Simulation summary

SrPdAuSi2 [I-4m2] | DFT (PBEsol) | E_form -0.67 eV/atom
HfFe4Au [F-43m] | SCAN+rVV10 | mean atomic volume 13.4 Å³/atom
MgAl2GeN4 [I-42m] | PET-OMat-S (machine-learned potential) | frequency of the lowest Γ-point optical mode (negative values denote imaginary frequencies) 277.2 1/cm | average κL at 300 K 72.83 W/m-K | κ_lat ⊥ c at 300 K 75.10 W/m-K | phonon thermal conductivity along the c-axis at 300 K 68.31 W/m-K | average κL at 300 K (isotopically pure) 81.98 W/m-K
Hf3C2O [P-3m1] | SevenNet-0 (machine-learned potential) | frequency of the lowest Γ-point optical mode (negative values denote imaginary frequencies) 77.62 1/cm
LiSbO2 [C2/c] | hybrid DFT (HSE06) | computed VBM–CBM gap 3.21 eV
hexagonal Fe3Sn, +2.4% biaxial strain in the (0001) plane | hybrid DFT (HSE06) | net magnetic moment μ 2.21 μB/atom [measured: unstrained Fe3Sn (P63/mmc): saturation moment per atom = 1.7 μB (single crystal, 2 K, SQUID magnetometry)]
V2Co [I4/mcm] | MS-B86bl | density of states within about 0.2 eV of the Fermi energy 1.112 states/eV per atom
PdO2F [C2221] | DFT-LDA | mean atomic volume 10.7 Å³/atom
Cu2CdSiS2Te2 [C2] | r2SCAN+D3(BJ)-ATM | E_form -0.42 eV/atom
Pt2B [Pnnm] | r2SCAN-L | E_form -0.24 eV/atom
CsMg4PAs2 [P4/mmm], at 3 GPa | r2SCAN+D3(BJ) | computed min. direct gap 1.408 eV
TiMoS3Se [P3m1], +2.25% uniaxial strain along [11-20], other dimensions held | rVV10 | computed VBM–CBM gap 0.00 eV